Ta$_{8}$N [P4$_{2}$/mnm] by DFT (r2SCAN) -> lowest optical phonon frequency at Γ (imaginary shown as negative) 61.53 1/cm
SnNiAu$_{2}$ [P4/mmm] by hybrid DFT (HSE06) -> lowest optical phonon frequency at Γ (imaginary shown as negative) 47.20 1/cm
CoFe$_{3}$Ir$_{4}$Sr$_{8}$ [R3m] by SevenNet-0 (machine-learned potential) -> lowest optical phonon frequency at Γ (imaginary shown as negative) 43.43 1/cm
PdCaPO$_{6}$ [P312] by hybrid DFT (HSE06) -> lowest optical phonon frequency at Γ (imaginary shown as negative) 185.7 1/cm
PtMn$_{2}$Cr [Fm$\bar{3}$m] by DFT-PBEsol (remark: doubtful) -> lowest optical phonon frequency at Γ (imaginary shown as negative) 190.9 1/cm
InKI$_{3}$ [R3] by DFT-PBEsol -> lowest optical phonon frequency at Γ (imaginary shown as negative) 25.38 1/cm
HfZnF$_{6}$ [P$\bar{3}$1c] by DFT (LDA) -> lowest optical phonon frequency at Γ (imaginary shown as negative) 67.57 1/cm
Nb3Mo2Cu [P4/mmm] by PET-OMat-S (machine-learned potential) -> lowest optical phonon frequency at Γ (imaginary shown as negative) 77.34 1/cm
TaPd6Al [P4/mmm] by DFT-PBEsol -> lowest optical phonon frequency at Γ (imaginary shown as negative) 108.6 1/cm
ordered Sc$_{4}$Au$_{3}$In$_{0.5}$Ga$_{0.5}$ [C2/m] by PET-OMAD-S (machine-learned potential) -> lowest optical phonon frequency at Γ (imaginary shown as negative) 26.61 1/cm
ScIn2Ga2N5 [Imm2] by PET-OMAD-S (machine-learned potential) -> lowest optical phonon frequency at Γ (imaginary shown as negative) 76.63 1/cm
BiMgNaI$_{6}$ [P312] by MACE-MPA-0 (machine-learned potential) -> lowest optical phonon frequency at Γ (imaginary shown as negative) 29.34 1/cm
FeV$_{3}$Ti$_{2}$ [R$\bar{3}$m] by SevenNet-0 (machine-learned potential) -> lowest optical phonon frequency at Γ (imaginary shown as negative) 75.28 1/cm
CaP2O4 [I4/mmm] by DFT-PBEsol -> lowest optical phonon frequency at Γ (imaginary shown as negative) -494.1 1/cm
Ni$_{2}$Pt$_{2}$Pd$_{3}$Fe$_{3}$ [Pm] by EAM (force field) -> lowest optical phonon frequency at Γ (imaginary shown as negative) 66.25 1/cm
Pb$_{3}$Mn$_{3}$Se$_{5}$Te [P3m1] by SevenNet-l3i5 (machine-learned potential) -> lowest optical phonon frequency at Γ (imaginary shown as negative) 25.40 1/cm
BeCd$_{5}$Se$_{4}$Te$_{2}$ [P3m1] by PET-OMat-S+D3(BJ) (machine-learned potential) -> lowest optical phonon frequency at Γ (imaginary shown as negative) 15.43 1/cm
AgPbTeF [P4/nmm] by DFT-PBEsol -> lowest optical phonon frequency at Γ (imaginary shown as negative) 38.88 1/cm
Pb5SnSe4Te2 [Pm] by PET-MAD-S 1.6 (machine-learned potential) -> lowest optical phonon frequency at Γ (imaginary shown as negative) -72.01 1/cm
TlCaO$_{3}$ [Pm$\bar{3}$m] by DFT-PBEsol -> lowest optical phonon frequency at Γ (imaginary shown as negative) -172.4 1/cm
pentacopper silicide [C2/m] by PET-MAD-S 1.6 (machine-learned potential) -> lowest optical phonon frequency at Γ (imaginary shown as negative) 114.8 1/cm
ordered NaTa$_{0.75}$Nb$_{0.25}$O$_{3}$ [Im$\bar{3}$m] by SevenNet-0 (machine-learned potential) -> lowest optical phonon frequency at Γ (imaginary shown as negative) -110.8 1/cm
CrPt4Cu3 [I4/mmm] by MACE-MPA-0 (machine-learned potential) -> lowest optical phonon frequency at Γ (imaginary shown as negative) 77.16 1/cm
ordered Cs$_{0.5}$Rb$_{0.5}$O [C2/c] by SevenNet-l3i5 (machine-learned potential) -> lowest optical phonon frequency at Γ (imaginary shown as negative) 33.32 1/cm
LiZrPdIn [P4/nmm] by MACE-MPA-0 (machine-learned potential) -> lowest optical phonon frequency at Γ (imaginary shown as negative) 22.23 1/cm
Ni2W2Si3Ge [P4mm] by hybrid DFT (HSE06) -> lowest optical phonon frequency at Γ (imaginary shown as negative) 10.60 1/cm
Na$_{2}$AgCl$_{3}$ [P$\bar{3}$m1] by DFT-PBEsol -> lowest optical phonon frequency at Γ (imaginary shown as negative) 66.33 1/cm, relative permittivity ε$_{r}$ (electronic contribution, averaged over directions) 3.208, direction-averaged n(0) 1.791, signed birefringence (n$_{ε}$ − n$_{ω}$) -0.070
Al$_{2}$Zr$_{5}$C$_{3}$ [R$\bar{3}$m] by MACE-MPA-0 (machine-learned potential) -> lowest optical phonon frequency at Γ (imaginary shown as negative) 63.82 1/cm
In$_{8}$CuCoNi$_{2}$ [P422] by PET-OMat-S (machine-learned potential) -> lowest optical phonon frequency at Γ (imaginary shown as negative) 37.54 1/cm
SrGeS$_{2}$ [P4/mmm] by DFT-PBEsol -> lowest optical phonon frequency at Γ (imaginary shown as negative) -185.6 1/cm
TiSr$_{4}$GeO$_{8}$ [Cmmm] by rigid-ion Morse (force field) -> lowest optical phonon frequency at Γ (imaginary shown as negative) 113.3 1/cm
perovskite potassium zinc fluoride [Pm$\bar{3}$m], (110) in-plane biaxial strain of -1.2% by DFT-PBEsol -> lowest optical phonon frequency at Γ (imaginary shown as negative) 115.7 1/cm, relative permittivity ε$_{r}$ (electronic contribution, averaged over directions) 2.408, direction-averaged n(0) 1.552; vs measured: unstrained KZnF3 (Pm-3m): electronic permittivity = 2.17 (single crystal, infrared reflectivity at room temperature), refractive index = 1.53 (at 589 nm)